{"compound": "(01-11) Li2BaMgP2O8 surface", "space_group": "P-3, trigonal", "method": "DFT (r2SCAN)", "surface formation energy [J/m2]": 0.79}
{"compound": "Bi2Au2Ca3", "space_group": "Cmmm, orthorhombic", "method": "DFT (r2SCAN)", "D_calc [g/cc]": 8.23, "energy above the convex hull of competing phases [meV/atom]": 39, "cohesive energy per atom [eV per atom]": 3.39, "total DOS at the Fermi energy [per eV per atom]": 0.31}
{"compound": "Na2TeO3", "space_group": "P2_1/c, monoclinic", "method": "Meep, on r2SCAN with the gap of HSE06", "zone efficiency of a planar lens at 532 nm [%]": 19.9}
{"compound": "Na2PdH2", "space_group": "I4/mmm", "method": "r2SCAN+rVV10", "D_calc [g/cc]": 3.71, "energy above the convex hull of competing phases [meV/atom]": -36, "cohesive energy per atom [eV per atom]": 2.58, "total DOS at the Fermi energy [per eV per atom]": 0.07}
{"compound": "CuNi2Ca2", "space_group": "Cmce, orthorhombic", "method": "r2SCAN+rVV10", "width of the photon-energy range with indefinite permittivity [eV]": 0.00, "metric chroma (C*)": 3, "CIELAB lightness": 77, "a* (CIE 1976 L*a*b*)": 1, "CIE 1976 colour parameter b*": -2, "minimum ħω_p over polarizations [eV]": 3.20}
{"compound": "FeLiGe2O6", "space_group": "C2/c, monoclinic", "method": "r2SCAN+U", "calculated E_gap [eV]": 2.90}
{"compound": "Cd2Hg", "space_group": "I4/mmm, tetragonal", "method": "DFT (PBEsol)", "bulk modulus K [GPa]": 57}
{"compound": "stannite ZnCu2SiSe4", "method": "r2SCAN+rVV10", "r2SCAN-BTE phonon thermal conductivity at room temperature, maximised over all directions [W/m·K]": 6.19}
{"compound": "chalcopyrite BeSiP2", "method": "perturbation theory (r2SCAN)", "ε∞ (AMSET input)": 8.7}
{"compound": "Mn2RbSe4", "space_group": "P2/m, monoclinic", "method": "DFT (r2SCAN)", "remark": "the magnetic order is undecided", "net magnetic moment μ [μ_B/atom]": 1.00}
{"compound": "Ta4Au2O11", "space_group": "Cc, monoclinic", "method": "TASK", "calculated TASK band gap indirectness (E_dir − Eg) [eV]": 0.09}
{"compound": "GdScS3", "space_group": "Pnma", "method": "hybrid DFT (HSE06)", "calculated E_gap [eV]": 2.80, "measured": "band gap 2.1 eV (optical band gap)"}
{"compound": "Ga6Ba5O14", "space_group": "Cmc2_1, orthorhombic", "method": "DFT (r2SCAN)", "formation energy per atom [eV per atom]": -2.50}
{"compound": "alpha-AgSbS2", "space_group": "C2/c, monoclinic", "method": "r2SCAN+rVV10", "D_calc [g/cc]": 5.25, "energy above the convex hull of competing phases [meV/atom]": -5, "cohesive energy per atom [eV per atom]": 3.27, "measured": "density 5.25 g/cm³ (miargyrite, specific gravity of mineral)"}
{"compound": "CoCuBr4", "space_group": "I-4, tetragonal", "method": "DFT (r2SCAN)", "modulus of elasticity in shear [GPa]": 6, "Young's modulus E [GPa]": 15}
{"compound": "ScGeSe3", "space_group": "Cmc2_1, orthorhombic", "method": "HSE06+D3", "formation energy per atom [eV per atom]": -1.04}
{"compound": "(010) CdMgSe2 surface", "space_group": "Pna2_1, orthorhombic", "method": "r2SCAN+rVV10", "surface formation energy [J/m2]": 0.52}
{"compound": "3R graphite (C)", "method": "Meep, on r2SCAN+rVV10", "polarization extinction ratio (PER) of the wire grid at 248 nm [dB]": 14.5, "wire grid polarizer transmission (248 nm) [%]": 39}
{"compound": "CuMnO2", "space_group": "C2/m", "method": "Boltzmann equation in r2SCAN+U", "relative contribution of phonon coherences to the lattice thermal conductivity at room temperature (BTE, r2SCAN+U) [%]": 1.00, "mean phonon Γ/ω at room temperature (r2SCAN+U BTE) [%]": 2.10}
{"compound": "Sc3SbTe2", "space_group": "R-3m, rhombohedral", "method": "r2SCAN+rVV10", "mean linear thermal expansion coefficient at room temperature within the full quasi-harmonic approximation (r2SCAN) [ppm/°C]": 12.4, "proportion of the positive part of the thermal expansion coefficient α at room temperature cancelled by phonons with Grüneisen parameter γ < 0, from the r2SCAN functional [%]": 0.00}
{"compound": "Ni4MgY", "space_group": "F-43m, cubic", "method": "DFT (r2SCAN)", "mean atomic volume [Å³/atom]": 13.9}
{"compound": "Ti2K2O5", "space_group": "C2/m, monoclinic", "method": "DD-RSH-CAM", "calculated DD-RSH-CAM Eg(min. direct) − Eg(fundamental) [eV]": 0.01}
{"compound": "HfMnSr2O6", "space_group": "I4/m, tetragonal", "method": "Boltzmann equation in r2SCAN+U", "remark": "without scattering by spins", "lattice thermal conductivity anisotropy κ_max/κ_min at room temperature (r2SCAN+U, BTE)": 1.13, "lattice thermal conductivity along the least conductive direction at room temperature (BTE, r2SCAN+U) [W/m·K]": 3.90, "r2SCAN+U direction-averaged lattice thermal conductivity κL at room temperature [W/m·K]": 4.07}
{"compound": "NiPdTe", "space_group": "Pnma", "method": "r2SCAN+rVV10", "degree of current spin polarization (negative when minority-spin dominated) [%]": 0.00, "rms group velocity of electrons at the Fermi energy [10⁵ m/s]": 3.99, "lowest plasma frequency ωp along any direction [eV]": 3.13, "ρ × λ [10⁻¹⁶ Ω m²]": 17.2, "ρλ along the best axis [10⁻¹⁶ Ω m²]": 12.5, "resistivity–mean free path product along the least favorable axis [10⁻¹⁶ Ω m²]": 23.6}